Calculated properties

| crystal | space group | system | experiment | theory | remark | result |
|---|---|---|---|---|---|---|
| zinc aluminum tin oxide Zn₃Al₂SnO₈ | Cm, no. 8 | - | - | r²SCAN | - | calculated E_gap 2.35 eV |
| scandium indium aluminum oxide Sc₂InAlO₆ | R3, no. 146 | R3 chemical order, 23% hetero-pairs | - | SevenNet-l3i5 (machine-learned potential) | - | volume 11.5 Å3/atom |
| GeIn₂O₇Si | Cm, no. 8 | biaxial ε∥ = -1.6%, (100) plane | - | SevenNet-0 (machine-learned potential) | - | total energy per atom referenced to zero strain 3.915 meV atom⁻¹; mean in-plane stress (negative in compression) -3.056 GPa |
| α-elemental tin | - | biaxial ε∥ = -0.5%, (111) plane | - | MACE-MPA-0 (machine-learned potential) | - | total energy per atom referenced to zero strain 0.286 meV atom⁻¹; mean in-plane stress (negative in compression) -0.259 GPa |
| selenium(I) bromide (SeBr) | Aea2, no. 41 | biaxial ε∥ = -0.8%, (010) plane | unstrained SeBr (Aea2): volume 31.48 Å³/atom (diffraction) | rev-vdW-DF2 | - | volume 28.2 Å3/atom |
| B2 CoGa | Pm-3m | - | formation enthalpy -71 kJ/mol (B2) | PBE | - | formation enthalpy -0.27 eV atom⁻¹ |
| MoS₂Se₂W | P6̄m2, no. 187 | - | MoS2Se2W (alloy, P63/mmc): optical gap 1.74 eV (nanostructure, UV-Vis absorbance) | PBE+D3(BJ) | - | calculated E_gap 0.60 eV |
| MgN₄Si₂Zn | P2₁, no. 4 | - | - | PBE | - | electron band mass 0.35 m_0 |
| As₃In₆PSb₂ | P3m1, no. 156 | biaxial ε∥ = +2.4%, (0001) plane | - | PBE | doubtful: the k-mesh, or the interpolation on it, may be too coarse | d_min(Sb–first shell) 3.096 angstrom; first-shell Sb bond distance (max.) 3.132 angstrom |
| manganese(IV) oxide (MnO₂) | P4₂nm, no. 102 | at p = 12 GPa | MnO2 (β) at ambient pressure: band gap 0.26 eV (thermal gap from intrinsic conduction, intrinsic conductivity vs temperature) | r2SCAN+rVV10 | - | calculated E_gap 1.12 eV |
| tetragonal barium metatitanate | P4mm, no. 99 | fixed PbTiO₃ cell | unstrained BaTiO3 (tetragonal, P4mm): smallest direct gap 3.13 eV (single crystal, 298 K, from k^2 extrapolation, optical absorption edge) | GW (G0W0@PBE) | - | calculated lowest direct bandgap 4.170 eV |
| TiTaNi4 | F-43m | - | - | PBEsol | - | magnetic moment 0.00 μ_B/atom |